First-principles data

| crystal | symmetry | case | observed | theory | calculated band gap [eV] |
|---|---|---|---|---|---|
| Zn6Se2STe3 | P31m, #157 | - | - | r2SCANh | 1.42 |
| Pt3SSe5 | Cm | - | - | LDA | 0.00 |
| In4Se3S | Cm, #8 | nanosheet, 2L | - | HSE06@PBE | 1.73 |
| MgAg2Cd | Fm-3m, #225 | (110) face, film thickness 4.7 Å | - | PBEsol | 0.00 |
| GeTiO4 | P-42_1m, #113 | (100) face, film thickness 4.6 Å | - | r²SCAN | 3.57 |
| WMoSe3Te | Pmn2_1, #31 | nanosheet, 2L | - | PBE+D3(BJ) | 0.94 |
| InAg3 | I4/mmm, #139 | (100) face, film thickness 8.4 Å | - | optB88-vdW | 0.00 |
| rh-In2O3 | - | (0001) face, film thickness 7.3 Å | bulk In2O3 (corundum type, R-3c): band gap 3.0 eV (approximate) | PBEsol | 1.60 |
| BaSr2Ti2SnO9 | P3m1 | - | - | r²SCAN | 2.93 |
| beta-InSe | - | nanosheet, 3L | bulk InSe (P63/mmc): band gap 1.34 eV (12 K, photoluminescence) | r2SCAN+D3(BJ)-ATM+SOC | 1.28 |
| Cu2NiSn | Cmcm, #63 | (001) face, film thickness 4.3 Å | - | r²SCAN | 0.00 |
| Y3NbO7 | Cmcm, #63 | - | - | PBE0@PBE | 5.55 |
| NbPS | Immm, #71 | (001) face, film thickness 17.9 Å | bulk NbPS (Immm): band gap 0 eV (a metal, no gap) | PBEsol | 0.00 |
| c-Si | - | - | band gap 1.11 eV (diamond, 298 K) | HSE06 | 1.18 |
| matlockite-type BaHCl | - | - | - | PBE0@PBE | 5.35 |
| Ag2BrCl | P4/mmm, #123 | - | - | HSE06@PBE | 1.92 |